Simulation summary

GGA-PBE predicts that NaCl-type hafnium carbide has a density of states N(E) averaged over approximately E_F ± 0.2 eV of 0.140 states/eV per atom, a G_Hill of 183.2 GPa, a modulus of elasticity (Hill average) of 438.4 GPa, a single-crystal elastic constant C11 of 514.3 GPa, a single-crystal elastic constant C12 of 103.7 GPa and a single-crystal elastic constant C44 of 169.8 GPa. Experimentally, it has a shear modulus of 193 GPa (300 K), a Young's modulus of 424 GPa (rock salt), a C11 of 500 GPa, a C12 of 114 GPa (B1 NaCl, 298 K) and a C44 of 180 GPa.

GW (G₀W₀@PBE) predicts that Sc2S2Se (space group I-4m2) (at a pressure of 1.5 GPa) (remark: doubtful: the step to a band edge, which was taken from another method's bands, may not hold here) has a theoretical minimum direct energy gap of 1.557 eV.

r²SCAN predicts that RhPt2 (space group P-3m1) (ε_biax = +2.25% in the (0001) plane, all other strains zero) has a density of states N(E) averaged over approximately E_F ± 0.2 eV of 1.898 states/eV per atom and an average electron speed at the Fermi level of 3.479 10⁵ m/s.

rev-vdW-DF2 gives an ultrathin sheet of Sn2SSe3 (remark: doubtful) an E_vac − E_CBM of 5.3 eV.

LDA gives delafossite PdCrO2 (remark: not the ground state) an average electron speed at the Fermi level of 2.048 10⁵ m/s and a highest spin magnetic moment among all atomic sites of 2.565 Bohr magnetons. In the lab, it shows an ordered moment of 2.2 μB (delafossite, single crystal, for Cr, 2 K, single-crystal neutron diffraction).

LDA predicts that CoRuGeSi (space group P4mm) has a density of states N(E) averaged over approximately E_F ± 0.2 eV of 0.698 states/eV per atom and an average electron speed at the Fermi level of 2.439 10⁵ m/s.

GGA-PBEsol predicts that Ga5AlAs6 (space group Cm) (remark: without LO-TO splitting) has an ω_max(Γ) of 359 cm-1.

PET-OMat-S (machine-learned potential) gives LuVHg (space group I4mm) (remark: not the ground state) an E_form of 0.1 eV atom⁻¹.

GGA-PBE gives cubic double perovskite Ba2BiTaO6 (+0.75% uniaxial strain parallel to [001]) (remark: without LO-TO splitting) an ω_max(Γ) of 773 cm-1.

GW (G₀W₀@PBE) gives cubic SrZrO3 (space group Pm-3m) a theoretical minimum direct energy gap of 5.185 eV.

r²SCAN gives ferroelectric lithium tantalate (space group R3c) a G_Hill of 92.97 GPa, a modulus of elasticity (Hill average) of 226.4 GPa, a single-crystal elastic constant C11 of 241.5 GPa, a single-crystal elastic constant C12 of 53.35 GPa, a single-crystal elastic constant C13 of 84.85 GPa and a single-crystal elastic constant C33 of 285.3 GPa. In the lab, it shows a shear modulus of 92.02 GPa (trigonal, 298 K, Hill average of measured adiabatic single-crystal elastic constants), a Young's modulus of 200 GPa (approximate value), a C11 of 230 GPa, a C12 of 47 GPa (single crystal, 298 K, constant field), a C13 of 80 GPa (single crystal, 298 K, constant field) and a C33 of 279.8 GPa (trigonal, single crystal).

GGA-PBE predicts that CuNiSeTe (space group R3m) (at a pressure of 12 GPa) has a density of states N(E) averaged over approximately E_F ± 0.2 eV of 0.567 states/eV per atom and an average electron speed at the Fermi level of 5.899 10⁵ m/s.